{"compound": "Ag2CdSiS2Se2", "space_group": "Fmm2, no. 42", "method": "DFT-HSE06", "calculated energy band gap [eV]": 1.5}
{"compound": "Ba2SrSO6", "space_group": "Fm-3m", "system": "at 1.5 GPa", "method": "TASK", "calculated energy band gap [eV]": 5.3}
{"compound": "rubidium azide", "space_group": "R-3m, no. 166", "method": "DD-PBE0", "calculated energy band gap [eV]": 7.5}
{"compound": "KMgBiBr6", "space_group": "P312, no. 149", "method": "r2SCAN0", "calculated energy band gap [eV]": 5.3}
{"compound": "B1 zinc oxide", "expt.": "ZnO (phase not stated): band gap 3.37 eV (bulk literature value)", "method": "DFT-HSE06", "calculated energy band gap [eV]": 2.7}
{"compound": "wurtzite indium arsenide", "space_group": "P63mc, no. 186", "system": "-1.5% biaxial strain in the (0001) plane", "expt.": "InAs (wurtzite, P63mc): band gap 0.48 eV (nanostructure, 10 K, polarized photocurrent spectroscopy)", "method": "sX-LDA", "calculated energy band gap [eV]": 0.2}
{"compound": "NaICl2", "space_group": "C2/c, no. 15", "system": "+1% biaxial strain in the (001) plane", "method": "MS-B86bl", "calculated energy band gap [eV]": 2.1}
{"compound": "CdHg3Te4", "space_group": "P-43m, no. 215", "method": "DFT-HSE06", "calculated energy band gap [eV]": 0.3}